Simulation summary

Formula & Space group & System & observed & Method & Remark & Ionization potential [eV] \\
\hline
ordered In0.5Ga0.5P0.25Sb0.75 & P3m1, no. 156 & (11-20) surface plane, slab thickness = 8.7 Å & - & EV93 & - & 4.55 \\
rutile TiO2 & P42/mnm & (001) surface, 7.4 Å film & ionisation energy = 7.57 eV (single crystal, (001) face, UPS work function plus XPS valence-band edge) & r2SCAN+rVV10 & - & 5.98 \\
Pb4SnS5 & C2/m, no. 12 & (0 1 0) surface plane, slab thickness = 4.1 Å & - & HSE06 & - & 5.18 \\
ordered Cd0.5Zn0.5Se0.75Te0.25 & R3m, no. 160 & (11-20) surface plane, slab thickness = 6.3 Å & - & PBEsol & - & 5.49 \\
Sr2CN2F2 & P-3m1, no. 164 & (10-11) surface plane, slab thickness = 9.6 Å & - & PBEsol & - & 4.75 \\
RaSr2S3 & P-3m1, no. 164 & (10-10) surface plane, slab thickness = 11.3 Å & - & HSE06 & - & 3.83 \\
ordered Hf0.75Zr0.25S2 & - & Te_S (next to 2 Hf and 1 Zr) in a sheet, 1 of 24 replaced & - & TPSS & - & 6.26 \\
rutile PbO2 & - & (0 0 1) surface plane, slab thickness = 3.4 Å & - & HSE06 & - & 9.10 \\
CaZnAsH & R-3m, no. 166 & (11-20) surface plane, slab thickness = 10.2 Å & - & mBEEF & - & 4.46 \\
ScCuSe2 & P3m1, no. 156 & (11-20) surface plane, slab thickness = 11.7 Å & - & PBEsol & - & 4.90 \\
KAuCl2 & C2/m, no. 12 & (1 0 0) surface plane, slab thickness = 4.1 Å & - & LDA & - & 6.30 \\
TlCdInBr6 & P312, no. 149 & (11-20) surface plane, slab thickness = 7.0 Å & - & r2SCAN & - & 7.40 \\
MgPb2SnSe4 & C2/m, no. 12 & (0 1 0) surface plane, slab thickness = 4.2 Å & - & WC & - & 4.92 \\
PbZnO2 & P4mm & sheet, 1 layer & - & r2SCAN+rVV10 & doubtful & 3.93 \\
KCuSe & P63/mmc & (11-20) surface, 8.2 Å film & - & r2SCAN & - & 3.92 \\
ordered Ba0.5Sr0.5Te & R3m, no. 160 & (11-20) surface plane, slab thickness = 9.4 Å & - & PBEsol & - & 4.23 \\
ordered Cd0.5Hg0.5S0.25Se0.75 & P3m1, no. 156 & (11-20) surface plane, slab thickness = 4.3 Å & - & HISS & - & 6.56 \\
InAl4P2As3 & Imm2 & (100) surface, 4.0 Å film & - & MS2 & - & 5.29 \\
ordered AlAs0.4Sb0.6 & Cm, no. 8 & (0 1 0) surface plane, slab thickness = 8.4 Å & - & HSE12s & - & 5.49 \\
Hf2ZrS2Se4 & C2/m & sheet, 2 layers & - & rVV10 & - & 5.87 \\
ordered In0.5Al0.5P0.75As0.25 & P3m1, no. 156 & (11-20) surface plane, slab thickness = 6.1 Å & - & sX-LDA & - & 5.94 \\
LaYO4 & Cm, no. 8 & (0 1 0) surface plane, slab thickness = 7.9 Å & - & EV93 & - & 3.46 \\
ordered SrS0.8Se0.2 & C2/m, no. 12 & (1 0 0) surface plane, slab thickness = 18.4 Å & - & PBEsol & - & 3.48 \\
BaTiF6 & - & (11-20) film, about 7 Å thick & - & r2SCAN & - & 9.65 \\
HoAgTe2 & P-421m, no. 113 & (1 0 0) surface plane, slab thickness = 3.5 Å & - & r2SCAN & - & 5.25 \\
InAl3N2P2 & P3m1 & (11-20) surface, 7.0 Å film & - & HSEsol & - & 5.47 \\
YbAl2Si2 & P-3m1, no. 164 & (11-20) surface plane, slab thickness = 4.1 Å & - & r2SCAN & doubtful & 4.08 \\
BiAlO3 & Pnma, no. 62 & (1 0 0) surface plane, slab thickness = 8.1 Å & - & HSE06 & - & 6.19 \\
KIrS2 & R-3m, no. 166 & (11-20) surface plane, slab thickness = 7.4 Å & - & HSE06 & - & 4.11 \\
SbSeCl & P63mc, no. 186 & two-dimensional structure, N = 3 layers & - & LDA & doubtful & 6.64 \\
SnI2O6F2 & - & two-dimensional structure & - & HISS & - & 8.79 \\
RaPo3 & P4/mbm, no. 127 & (1 0 0) surface plane, slab thickness = 16.5 Å & - & BEEF-vdW & - & 4.86 \\